We ran LMBJ on K4Au2PBi (space group Amm2) (+1% uniaxial strain along [100]) and found that its electron effective mass is 0.47 m0.
We ran HSE06 hybrid DFT on UGa (space group #187) (remark: doubtful) and found that its E_form is -0.3 eV atom⁻¹.
We ran HSE06+D3(BJ) on Hf₃S₅Te (space group #157) (remark: doubtful: it includes the strain energy of another functional's geometry) and found that its E_form is -1.7 eV atom⁻¹.
When B1 tantalum monocarbide is calculated with r2SCAN meta-GGA, the average volume per atom is 11 Å³ per atom. When it is measured, the volume is 11.04 Å³/atom (diffraction).